DFT results

Ga2TeSe, sheet, +2% uniaxial strain along a shortest lattice vector / vdW-DF-cx (remark: without LO-TO splitting) / highest Γ-point phonon frequency 291 cm⁻¹
monoclinic ordered Al1.5Ga0.5O3 in Cm, under biaxial strain of +3% in the (010) plane / DFT (r2SCAN) (remark: without LO-TO splitting) / highest Γ-point phonon frequency 766 cm⁻¹
orthorhombic gallium aluminum phosphide (GaAl2P3) in Imm2 / GFN1-xTB (tight binding) (remark: without LO-TO splitting) / highest Γ-point phonon frequency 386 cm⁻¹
trigonal zirconium tantalum carbide (ZrTa2C3) in P-3m1, uniaxially strained by +0.8% along [0001] / DFT (r2SCAN) (remark: without LO-TO splitting) / highest Γ-point phonon frequency 654 cm⁻¹
hexagonal Na3Bi in P63/mmc / DFT (PBEsol) (remark: without LO-TO splitting) / highest Γ-point phonon frequency 184 cm⁻¹
fluorite-type lutetium dihydride in Fm-3m / DFT (PBEsol) (remark: without LO-TO splitting) / highest Γ-point phonon frequency 1208 cm⁻¹; vs measured: highest zone-centre phonon 1200 cm⁻¹ (powder, Raman spectroscopy)
gray antimony (Sb) / DFT (PBEsol) (remark: without LO-TO splitting) / highest Γ-point phonon frequency 137 cm⁻¹; vs measured: highest zone-centre phonon 149.2 cm⁻¹ (rhombohedral beta-phase (grey arsenic type), Raman spectroscopy)
CdZn3SeTe3 in P3m1 / Stillinger-Weber (force field) (remark: without LO-TO splitting) / highest Γ-point phonon frequency 299 cm⁻¹
PbZnO2 in P4/nmm, +2% biaxial strain in the (001) plane / DFT (PBEsol) (remark: without LO-TO splitting) / highest Γ-point phonon frequency 495 cm⁻¹
orthorhombic Al4As3In4Sb5 in Pmm2 / PET-OMat-S (machine-learned potential) (remark: without LO-TO splitting) / highest Γ-point phonon frequency 319 cm⁻¹
monoclinic GeSi3Ti2W2 in Pm / PET-OMat-S (machine-learned potential) (remark: without LO-TO splitting) / highest Γ-point phonon frequency 408 cm⁻¹
cubic zirconium indium nitride (ZrIn3N4) in Pm-3m / DFT (r2SCAN) (remark: without LO-TO splitting) / highest Γ-point phonon frequency 473 cm⁻¹
rhombohedral indium aluminum oxide (InAlO3) in R3c / MACE-MPA-0+D3(BJ) (machine-learned potential) (remark: without LO-TO splitting) / highest Γ-point phonon frequency 673 cm⁻¹
cubic boron antimonide / DFT (PBEsol) (remark: without LO-TO splitting) / highest Γ-point phonon frequency 595 cm⁻¹
CuPt-ordered InGaSb2 in R3m, +2.4% biaxial strain in the (0001) plane / PET-OMat-S (machine-learned potential) (remark: without LO-TO splitting) / highest Γ-point phonon frequency 187 cm⁻¹
rhombohedral C2N3Nb5 in R-3m / PET-OMat-S (machine-learned potential) (remark: without LO-TO splitting) / highest Γ-point phonon frequency 596 cm⁻¹
Al4PAsSb2 in P3m1, on the lattice of Ga4PAsSb2 / DFT (r2SCAN) (remark: without LO-TO splitting) / highest Γ-point phonon frequency 435 cm⁻¹
hexagonal ordered Sc0.5Al0.5N in P-6m2 / DFT (r2SCAN) (remark: without LO-TO splitting) / highest Γ-point phonon frequency 674 cm⁻¹
cubic FePt (iron platinum) in Pm-3m / DFT (PBEsol) (remark: not the ground state; without LO-TO splitting) / highest Γ-point phonon frequency 170 cm⁻¹
monoclinic gallium lutetium oxide (GaLuO3) in Cm / MACE-MPA-0+D3(BJ) (machine-learned potential) (remark: doubtful: the cells may differ in a second way, such as a distortion that only some of them made, so their differences needn't come from the stated change; without LO-TO splitting) / highest Γ-point phonon frequency 654 cm⁻¹
Mn3NiZn4 in Cmmm / SevenNet-l3i5 (machine-learned potential) (remark: without LO-TO splitting) / highest Γ-point phonon frequency 283 cm⁻¹
rhombohedral tantalum tungsten carbide (Ta3WC4) in R-3m / PET-MAD-S 1.6 (machine-learned potential) (remark: without LO-TO splitting) / highest Γ-point phonon frequency 647 cm⁻¹
tetragonal ordered Mn3Sn0.5Ge0.5 in P4/mmm / SevenNet-l3i5 (machine-learned potential) (remark: not the ground state; without LO-TO splitting) / highest Γ-point phonon frequency 269 cm⁻¹
hexagonal La-Sn compound La2Sn in P63/mmc / DFT (PBE) (remark: without LO-TO splitting) / highest Γ-point phonon frequency 128 cm⁻¹